CuGaCr₄S₈ (space group F4̄3m, cubic) by r2SCAN meta-GGA (remark: not the ground state) -> maximum spin magnetic moment on a single atom 2.886 Bohr magnetons [experimental value: ordered moment 2.47 μB (for Cr, 2 K, powder neutron diffraction)]
Mn₂N (space group P3̄1m, trigonal) by HSE06 hybrid DFT -> maximum spin magnetic moment on a single atom 3.179 Bohr magnetons [experimental value: Mn2N (orthorhombic, Pbcn): ordered moment 1.6 μB (for Mn, 120 K)]